Calculated properties

C [R$\bar{3}$m], two-dimensional (2D) nanosheet, 3 layers; DFT (LDA); work function: 4.67 eV; vs experiment: C (graphene monolayer, P63/mmc): work function 4.4 eV (monolayer, UPS)
tetragonal SnP(110) surface, 5.4 Å film; DFT (LDA); work function: 4.87 eV
MnP-type IrSi(001) surface [Pnma], 6.3 Å film; revPBE; work function: 4.72 eV; vs experiment: IrSi (Pnma): work function 5.08 eV (photoemission in UHV)
SnNi$_2$Sc$_2$(100) surface [P4/mbm], 3.5 Å film; DFT-PBEsol; work function: 3.29 eV
TiHf$_2$C$_3$(10$\bar{1}$0) surface [P$\bar{3}$m1], 8.3 Å film; DFT-PBE; work function: 3.61 eV
ordered TiSi$_{0.5}$Ge$_{0.5}$(010) surface [P2$_1$/m], 7.3 Å film; DFT-PBEsol; work function: 4.01 eV
MoW$_2$(001) surface [Fmmm], 20.2 Å film; DFT-PBE; work function: 4.78 eV
ZrSiS [P4/nmm], (100) surface, 16.0 Å film; hybrid DFT (HSE06); work function: 4.54 eV